Computed values

Measurements on Mn2AlB2 (Cmmm) find an ordered moment of 0.71 μB (for Mn, at 1.6 K, by neutron diffraction). According to WC, manganese aluminum boride MAB phase in Cmmm has an electronic DOS in a window of about ±0.2 eV centered on the Fermi energy of 0.539 states/eV per atom, a spin polarization around the Fermi energy of 25.42 % and a largest atomic spin magnetic moment of 0.376 Bohr magnetons. At the PBE+SOC level, tetragonal InNaO in P4/mmm (+1.5% biaxial strain in the (001) plane) shows an electronic DOS in a window of about ±0.2 eV centered on the Fermi energy of 0.221 states/eV per atom and a mean Fermi speed of 5.085 10⁵ m/s.